Simulation summary

When W4S7Te in Cm (+0.8% uniaxial strain along [100]) is calculated with PBE+D3(BJ), the distance from tellurium to the furthest atom in its first coordination sphere is 2.714 Å and the mean strain normal to the load axis is -0.167 %. When SnSi5 in I-4m2, tetragonal is calculated with GW (G0W0@PBE), the computed bandgap energy is 0.76 eV. Experiment gives ZnO (phase not stated) a band gap of 3.4 eV (intrinsic, undoped). When rock-salt zinc(II) oxide (-1% uniaxial deformation along [110]) is calculated with GW (G0W0@PBE), the computed bandgap energy is 2.28 eV. We ran Tersoff (force field) on Si4C in C2/m (remark: doubtful: it relaxed to a cell whose proportions differ from the given one's by over 8%) and found that its mean atomic volume is 15.6 Å³ per atom. In the lab, Sr2In2O5 (Ima2) shows a = 15.84, b = 6.049, c = 5.81 Å (diffraction, on the paper's own axes). When brownmillerite-type Sr2In2O5 (-1% uniaxial deformation along [001]) is calculated with PBE, the cell length a is 16.02 Å, the unit cell dimension b is 6.147 Å, the unit-cell edge length c is 5.851 Å, the calculated density is 5.591 g/cm3, the mean nearest-neighbour distance is 2.182 Å and the min. O–1NN distance is 2.046 Å. When Sc3BN4 in Pm, monoclinic (at 6 GPa) is calculated with r2SCAN, the hole effective mass (harmonic mean over directions) is 1.000 m_e. When Nb2CAs MAX phase in P63/mmc (+2.4% biaxial strain in the (0001) plane, other dimensions held) is calculated with r2SCAN+rVV10, the DOS near EF (about ±0.2 eV) is 0.328 states/eV per atom. When hexagonal-diamond Ge in P63/mmc (-3% biaxial strain in the (0001) plane, other dimensions held) is calculated with Tersoff (force field), the strain energy is 26.78 meV per atom and the ⟨σ∥⟩ (tension positive) is -6.740 GPa. We ran PET-OMat-S (machine-learned potential) on hcp rhenium in P63/mmc, hexagonal (+3% equibiaxial strain in (11-20)) and found that its softest optical mode frequency at q = 0 (negative if unstable) is 81.94 cm⁻¹. In the lab, Ge3N4 (hexagonal) shows a density of 5.25 g/cm³ (powder, 298 K). When germanium(IV) nitride in I-43d, cubic is calculated with PBEsol, the calculated density is 5.755 g/cm3, the mean nearest-neighbour distance is 1.849 Å, the cell length a is 6.812 Å and the smallest separation between any germanium atom and another atom is 1.849 Å. Measurements on CdSiAs2 (chalcopyrite, I-42d) find a density of 5.12 g/cm³ (X-ray density, X-ray diffraction). When cadmium silicon arsenide in R3m, rhombohedral is calculated with PBEsol, the cell length a is 4.095 Å, the unit-cell edge length c is 20.22 Å, the calculated density is 4.925 g/cm3, the mean nearest-neighbour distance is 2.409 Å, the min. As–1NN distance is 2.288 Å and the distance from arsenic to the furthest atom in its first coordination sphere is 2.648 Å. Measurements on Si (Fd-3m) find a volume of 20.02 Å³/atom (300 K, diffraction). When hexagonal diamond silicon in P63/mmc, hexagonal is calculated with MACE-MPA-0 (machine-learned potential), the mean atomic volume is 20.6 Å³ per atom.